Calculations on TlCuS (P4/nmm) with r2SCAN+rVV10 yield a lattice constant a of 3.857 Å and a lattice constant c of 8.252 Å. In the lab, TlCuS (P4/nmm) shows a = 3.922, c = 8.123 Å (X-ray diffraction). With r2SCAN, we obtain for FeGa3Mg2 (P6_3/mmc, hexagonal) a lattice constant a of 5.250 Å and a lattice constant c of 8.222 Å. With r2SCAN, we obtain for a W_Ga center in GaP (1/16 substitution) a lattice constant a of 5.458 Å, a mean distance from the doped site to its 4 nearest neighbours of 2.343 Å and a change in volume per atom of 0.383 %. With r2SCAN, we obtain for Ag substituting for Ti in Hf2Nb2TiC5 (R3m) (1 in 4) a lattice constant a of 3.209 Å, a lattice constant c of 39.20 Å, a mean distance from the doped site to its 6 nearest neighbours of 2.343 Å and a change in volume per atom of 1.334 %. Calculations on a Mo_Ta center in 211 MAX phase AlCTa2 (1/16 substitution) with r2SCAN yield a lattice constant a of 3.076 Å, a lattice constant c of 13.89 Å, a mean distance from the doped site to its 3 nearest neighbours of 2.171 Å and a change in volume per atom of -0.406 %. Calculations on GaPd2Sr (P6_3/mmc, hexagonal) with r2SCAN yield a lattice constant a of 4.376 Å, a lattice constant c of 10.53 Å, a density of 7.041 g/cm³, a mean distance to the nearest neighbour of 2.728 Å and a shortest distance between two atoms of 2.582 Å. With r2SCAN+D3(BJ), we obtain for a Zr_Ti center in S2Se6Sn3Ti (P3m1, trigonal) (1/4 substitution) a lattice constant a of 3.738 Å, a lattice constant c of 24.42 Å, a mean distance from the doped site to its 6 nearest neighbours of 2.685 Å and a change in volume per atom of 0.835 %. With r2SCAN, we obtain for an Ag_Ir center (site 1 of 2) in CrIr6Ru (P4/mmm, tetragonal) (1/24 substitution) a lattice constant a of 5.413 Å, a lattice constant c of 3.830 Å, a mean distance from the doped site to its 12 nearest neighbours of 2.751 Å and a change in volume per atom of 0.639 %.